Computed values

LiNbO3-type ZnSnO3 (No. 161), point defect P_{Sn}, 1 in 8; DFT-HSE06; calculated widest gap near the Fermi level 2.643 eV; calculated gap between filled and empty levels 0.000 eV; vs measured: undoped ZnSnO3 (R3c): band gap = 3.4 eV
ordered BaZnSi0.5Sn0.5 (No. 187), (11-20)-oriented surface, 6.7 Å film; HISS (remark: doubtful); calculated band gap 0.22 eV
Ba2LaRuO6 (R-3); B3PW91 (remark: not the ground state); calculated widest gap near the Fermi level 2.423 eV; calculated gap between filled and empty levels 2.423 eV; largest spin moment on one atom 2.157 μB; vs measured: Ba2LaRuO6 (P-1): ordered moment = 1.96 μB (powder, for Ru, neutron diffraction)
V7Ge (No. 139), point defect Ge_{V}^0 (site 2 of 3), 32-atom cell, Ge-rich; DFT-PBEsol; formation energy -1.64 eV
W2FeB2 (P4/mbm), Cu substituting for Fe, 1 in 6; optB88-vdW; density of states within about 0.4 eV of the Fermi level 0.529 states/eV per atom; spin polarisation near the Fermi level -26.13 %; net spin moment of the cell 8.199 μB; largest spin moment on one atom 1.581 μB
IrBi3O7 (No. 63), point defect Cl_{O} (site 2 of 4), 1 in 28; DFT-r2SCAN; substitution energy 1.67 eV
Co3Al4 (No. 160); SevenNet-l3i5 (machine-learned potential) (remark: without LO-TO splitting); highest zone-center phonon frequency 346 cm-1
HfCrP, thin film exposing the (001) face, about 8 Å thick, with Nb for the outermost Hf; DFT-r2SCAN (remark: doubtful); work function 4.08 eV
TiMnGaC (P-6m2), Si substituting for C, 1 in 8; PBEsol+DMFT; largest lasting moment of a d shell in the paramagnet 2.030 μB; largest instantaneous moment of a d shell 2.716 μB
PdPt5B4 (C2); DFT-PBEsol; calculated band gap 0.00 eV
IrCuIn4 (No. 69), point defect Fe_{Cu}, 1 in 4; DFT-r2SCAN; density of states within about 0.4 eV of the Fermi level 0.492 states/eV per atom; spin polarisation near the Fermi level -3.25 %; net spin moment of the cell 3.09 μB; largest spin moment on one atom 2.923 μB
NaAlSe2 (No. 122); DFT-PBEsol; mean electron effective mass 0.21 m_e
In2Ga2SnO8 (No. 12), point defect In_{Ga}^0, 39-atom cell; DFT-HSE06 (remark: doubtful: it relaxed to a cell whose proportions differ from the given one's by over 8%); calculated widest gap near the Fermi level 3.155 eV; calculated gap between filled and empty levels 3.155 eV
Ti3IrO (Cmcm), (110) surface, 5.7 Å film; HSE12s; density of states within about 0.4 eV of the Fermi level 0.449 states/eV per atom
HfNb2VN4 (P3m1), neutral Nb-on-V antisite, 32-atom cell, from the pure elements; WC (remark: doubtful: it includes the strain energy of another functional's geometry); formation energy -0.58 eV
YCuBC (No. 129), point defect Co_{Cu}, 1 in 8; DFT-HSE06 (remark: doubtful: a missing or small moment may come from starting with too little spin, or none); density of states within about 0.4 eV of the Fermi level 0.180 states/eV per atom